CdPtS₃ (space group R3̄, rhombohedral) | DFT (r2SCAN) | modulus of rigidity 16 GPa | Young's modulus 45 GPa
Na5B6C6 (space group P-31m) | DFT (r2SCAN) | modulus of rigidity 85 GPa | Young's modulus 209 GPa
KBaNb₂O₆ (space group Fm3̄m, cubic) | DFT (r2SCAN) | modulus of rigidity 114 GPa | Young's modulus 285 GPa
LaVO4 (space group P21/c) | DFT (r2SCAN) | modulus of rigidity 43 GPa | Young's modulus 112 GPa
Mg₃Sb₂ (magnesium antimonide) (space group I4̄2d, tetragonal) | r2SCAN+rVV10 | modulus of rigidity 22 GPa | Young's modulus 57 GPa [expt.: Mg3Sb2 (P-3m1): shear modulus 15.7 GPa (resonant ultrasound spectroscopy), Young's modulus 41 GPa (approximate value)]
GaAlBi₂ (space group I4̄2d, tetragonal) | DFT (LDA) | modulus of rigidity 23 GPa | Young's modulus 60 GPa
NaC6 (space group R-3m) | DFT (r2SCAN) | modulus of rigidity 94 GPa | Young's modulus 227 GPa
SrV₄O₉ (space group P4/n, tetragonal) | r2SCAN+U | modulus of rigidity 40 GPa | Young's modulus 96 GPa